Task: estimate the HSE06 result for ordered HgTe₀.₇₅Se₀.₂₅ (space group P4̄3m).
Answer: theoretical energy gap 0.00 eV

Q: What does GW (G0W0@r2SCAN) give for KInO2 (space group R-3m) (start: r²SCAN)?
A: The theoretical energy gap is 4.24 eV.

Q: What does DD-r2SCANH with spin-orbit coupling give for Ba₂Cu₂S₃ (space group C2/m)?
A: The theoretical energy gap is 1.73 eV.

Task: estimate the an optimally tuned hybrid with spin-orbit coupling result for chalcopyrite CuInS2 (space group I-42d).
Answer: theoretical energy gap 1.41 eV
In the lab, it shows a band gap of 1.5 eV (chalcopyrite, 298 K).

Task: estimate the DD-r2SCANH with spin-orbit coupling result for ordered SnSe₀.₅S₀.₅ (space group Pmc2₁).
Answer: theoretical energy gap 0.95 eV

Task: estimate the HSE06 result for MgIn₂SiN₄ (space group I4̄2m).
Answer: theoretical energy gap 2.46 eV

Q: What does HSE06 give for Be3N2 (space group P63/mmc)?
A: The theoretical energy gap is 4.65 eV.
In experiments on Be3N2 (Ia-3), the band gap is 3.8 eV (film, ellipsometry).

Q: What does HSE06 give for Ag₈Cd₁₅PdAl₈O₃₂ (space group C2)?
A: The theoretical energy gap is 1.34 eV.

Task: estimate the DD-r2SCANH with spin-orbit coupling result for cubic CdS (space group F4̄3m).
Answer: theoretical energy gap 2.59 eV
Experiment gives it a band gap of 2.4 eV (sphalerite).

Task: estimate the rVV10 result for beta-GaS.
Answer: theoretical energy gap 1.14 eV
When it is measured, the band gap is 2.5 eV.

Q: What does HSE06 give for Mg₈Hg₃RhS₁₂ (space group P1)?
A: The theoretical energy gap is 2.37 eV.

Task: estimate the HSE06 result for CsSb₂S₄ (space group P1̄).
Answer: theoretical energy gap 2.14 eV
As measured, it has an optical gap of 2.05 eV (at an unstated temperature).

Task: estimate the HSE06 result for KCd2Zn2P3 (space group R-3m).
Answer: theoretical energy gap 1.08 eV

Q: What does DD-RSH-CAM with spin-orbit coupling give for Ba3V2O8 (space group R-3m)?
A: The theoretical energy gap is 7.21 eV.
In experiments on Ba3V2O8 (R-3m), the band gap is 3.8 eV (powder, diffuse reflectance).

Task: estimate the HSE06 result for Mg2Zr5O12 (space group P-1).
Answer: theoretical energy gap 5.70 eV

Q: What does HSE06 give for ZnIn₂SnO₆ (space group R3)?
A: The theoretical energy gap is 3.02 eV.

Q: What does HSE06 give for Ga₂Sn₂S₅ (space group Pna2₁)?
A: The theoretical energy gap is 2.33 eV.
Measurements on Ga2Sn2S5 (orthorhombic) find a band gap of 2.14 eV.

Task: estimate the HSE06 result for AsSe₂ (space group C2).
Answer: theoretical energy gap 1.81 eV

Task: estimate the G0W0 with spin-orbit coupling result for CsTe₄Se₂ (space group P1).
Answer: theoretical energy gap 1.24 eV

Task: estimate the r²SCAN result for Y₂AuS (space group Cmcm).
Answer: theoretical energy gap 0.00 eV

Q: What does HSE06 give for RbNaTiO₃ (space group C2/c)?
A: The theoretical energy gap is 5.38 eV.

Q: What does HSE06 give for alpha-HgS?
A: The theoretical energy gap is 2.35 eV.
As measured, it has a band gap of 2.0 eV (α (cinnabar, hexagonal)).

Task: estimate the HSE06 result for Hg2Cd3SeS4 (space group I-4m2).
Answer: theoretical energy gap 1.01 eV

Task: estimate the HSE06 result for TiS3 (space group P21/m).
Answer: theoretical energy gap 1.08 eV
Experiment gives it a band gap of 1.3 eV.

Q: What does HSE06 give for K₂Ga₄O₇ (space group P3̄1m)?
A: The theoretical energy gap is 4.89 eV.

Q: What does r²SCAN give for Na₃La₂(BO₃)₃ (space group Amm2)?
A: The theoretical energy gap is 4.43 eV.

Task: estimate the HSEsol result for Rb₈Na₁₆Sb₈TeSe₃₁ (space group Cm).
Answer: theoretical energy gap 2.42 eV

Task: estimate the HSE06 result for ZnInAlSe4 (space group I-4).
Answer: theoretical energy gap 2.43 eV

Task: estimate the r2SCAN+rVV10 result for Cd31Be8IrTe40 (space group P1).
Answer: theoretical energy gap 0.78 eV

Task: estimate the r²SCAN result for Sr₂HfO₄ (space group P4₂/ncm).
Answer: theoretical energy gap 4.38 eV

Task: estimate the HSE06 result for LiAgF₂ (space group R3̄m).
Answer: theoretical energy gap 3.31 eV

Task: estimate the r2SCANh result for Zn₈Ga₁₆Ge₇N₃₂Te (space group I4̄2m) (NM calculation).
Answer: theoretical energy gap 1.12 eV